{"compound": "hexagonal BaAu5", "space_group": "P6/mmm", "experimental value": "volume 21.23 Å³/atom (diffraction)", "method": "r2SCAN+rVV10", "cell volume per atom [Å3/atom]": 21.8}